LaCrGe$_3$ (P6$_3$/mmc), substitutional Sr impurity at the La site (SrLa), with 25% strontium; DFT-PBE; density of states within about 0.4 eV of the Fermi energy: 0.300 states/eV per atom; degree of spin polarisation around E$_F$: -21.42 %; total magnetic moment per cell: 5.983 Bohr magnetons; maximum local spin moment: 1.683 Bohr magnetons
NbW$_2$S$_3$Se$_3$, 2D slab; optB88-vdW; WF: 5.79 eV
WS2, sheet; DFT (r2SCAN); electron affinity: 3.80 eV
Ru$_2$Al$_3$(0 0 1) (I4/mmm), 21.4-Å-thick slab; revPBE (remark: doubtful); density of states within about 0.2 eV of the Fermi energy: 0.224 states/eV per atom
monoclinic ZrO$_2$; DFT (r2SCAN); volume: 11.8 Å³/atom [experiment: volume 11.72 Å³/atom (diffraction)]
LiAlS2 (P3m1), (11-20) surface, 7.5 Å film; DFT-PBEsol; ionization potential: 6.18 eV
La$_5$YO$_9$ (P3m1); DFT-PBEsol; length of lattice vector a: 3.870 Å; c lattice constant: 18.00 Å
LaNi$_2$Ge$_2$ (Fmmm); DFT-PBEsol; volume: 16.9 Å³/atom